[r2SCAN+rVV10] Y2Cu2Ga (Cmmm): formation energy = -0.43 eV per atom
[MS0] Sn6SiO8 (F-43m, no. 216), 10 GPa: mean atomic volume = 15.6 Å^3/atom [lab value: Sn6SiO8 (P63mc) at ambient pressure: volume 18.77 Å³/atom (diffraction)]
[PET-OMat-S (machine-learned potential)] Zr8CoNi3 (P422, no. 89): compression modulus = 108 GPa
[DFT-HSE06] Lu2S2Se (Immm, no. 71): theoretical energy gap = 2.71 eV
[vdW-DF3-opt1] SrMo2Si2C (P4/mmm, no. 123), +2.4% shear, axes [100] and [001]: density of states within about 0.2 eV of the Fermi energy = 0.483 states/eV per atom
[DFT (LDA)] HfMoP (P-62m, no. 189), with the lattice vectors of HfTiP: density of states within about 0.2 eV of the Fermi energy = 0.429 states/eV per atom
[WC] TiTaCoAl5 (P4/mmm, no. 123), with the lattice vectors of TiTaNbAl5: density of states within about 0.2 eV of the Fermi energy = 0.785 states/eV per atom, spin polarization around the Fermi energy = -7.79 %, largest atomic spin magnetic moment = 1.421 μB
[DFT (LDA)] NiPt (R-3m, no. 166), +2.25% biaxial strain parallel to (10-10): theoretical energy gap = 0.00 eV [lab value: unstrained Pt0.5Ni0.5 (alloy, disordered fcc, Fm-3m): band gap 0 eV (a metal, no gap)]
[DFT-PBEsol] Ca2AgInSe4 (I-42m, no. 121) (remark: doubtful): reciprocal of the direction-averaged inverse hole effective mass = 3.981 m_e
[DFT-PBEsol] Li2ZnSiSe2S2 (C2, no. 5): mean atomic volume = 20.6 Å^3/atom
[DFT-HSE06] CoAlSb (F-43m, no. 216): theoretical energy gap = 0.00 eV
[DFT (LDA)] ScCo2BSi (I4mm): formation energy = -0.79 eV per atom
[r2SCAN+SOC] Os3As2 (P-3m1, no. 164): theoretical energy gap = 0.00 eV
[DFT-r2SCAN] Al2Ga2PAsSb2 (Amm2, no. 38): formation energy = -0.36 eV per atom
[DFT-r2SCAN] SrHfPdAs2 (I-4m2): ρ_calc = 7.560 g/cm^3, mean nearest-neighbour distance = 2.786 angstrom, a = 4.126 angstrom, lattice parameter c = 13.48 angstrom, average distance from the Pd site to its 8 nearest neighbors = 2.776 angstrom
[vdW-DF-cx] Li4HCl2Br (P2/m, no. 10): electron effective mass m* = 0.47 m_e
[DFT-HSE06] In4AlP4As (Imm2, no. 44), -1.5% biaxial strain parallel to (010): a = 4.070 angstrom, lattice parameter b = 4.186 angstrom, lattice parameter c = 28.86 angstrom, ρ_calc = 4.626 g/cm^3, mean nearest-neighbour distance = 2.495 angstrom, shortest Al–X distance (X in the first shell) = 2.393 angstrom
[DFT-HSE06] ScGaCO (R-3m, no. 166): theoretical direct band gap = 2.253 eV
[DFT-r2SCAN] V2WB6 (R-3m, no. 166): formation energy = -0.55 eV per atom
[HSE06+D3(BJ)] ZnIn2GeO6 (P-3m1, no. 164): theoretical energy gap = 0.74 eV
[DFT-PBEsol] MgScNS (P4/mmm, no. 123): reciprocal of the direction-averaged inverse hole effective mass = 0.315 m_e, Voigt–Reuss–Hill shear modulus = 91.47 GPa, Hill-averaged Young's modulus = 220.7 GPa, C11 = 295.9 GPa, C12 = 70.12 GPa
[DFT (LDA)] In4GaP4As (I-4m2, no. 119): formation energy = -0.24 eV per atom
[DFT-PBEsol] Hg4ZnS5 (R3m, no. 160): C44 = 15.82 GPa, VRH Poisson's ratio = 0.372, polycrystalline P-wave velocity = 3.474 km s⁻¹, S-wave velocity of the polycrystalline material = 1.567 km s⁻¹, Debye temperature from elastic constants = 182.2 K
[r2SCAN+rVV10] NiAgIn4 (P4/mmm, no. 123): formation energy = -0.12 eV per atom
[DFT-HSE06] Cu3Au-type Ni3Sn: formation energy = -0.16 eV per atom [lab value: Ni3Sn (LT, P63/mmc): formation enthalpy -93.8 kJ/mol (298 K)]
[SevenNet-0 (machine-learned potential)] AgAu5In2 (I4/mmm, no. 139) (remark: doubtful: the cell and its end members may not have kept one structure): ΔH_mix relative to Ag3In (Pm-3m) and Au3In (Pm-3m) = -15.59 meV atom⁻¹
[DFT-PBEsol] Pb3S2Se (P-3m1, no. 164): Voigt–Reuss–Hill shear modulus = 32.14 GPa, Hill-averaged Young's modulus = 81.40 GPa, C11 = 99.12 GPa, C12 = 30.19 GPa, C13 = 45.27 GPa
[SevenNet-0+D3(BJ) (machine-learned potential)] HfPdGe (F-43m, no. 216): polycrystalline P-wave velocity = 3.950 km s⁻¹, S-wave velocity of the polycrystalline material = 1.308 km s⁻¹, Debye temperature from elastic constants = 167.2 K
[M11] TiHf3S5Se3 (P3m1, no. 156): theoretical energy gap = 5.18 eV
[DFT-r2SCAN] InTe (Fm-3m, no. 225), -1% uniaxial strain parallel to [111]: lowest zone-centre optic mode frequency (negative when imaginary) = 82.04 cm-1
[PET-MAD-S 1.6 (machine-learned potential)] InGa2Al2N5 (Cm, no. 8): compression modulus = 187 GPa
[DFT-HSE06] Pb2CdSSe2 (Imm2, no. 44): theoretical energy gap = 0.89 eV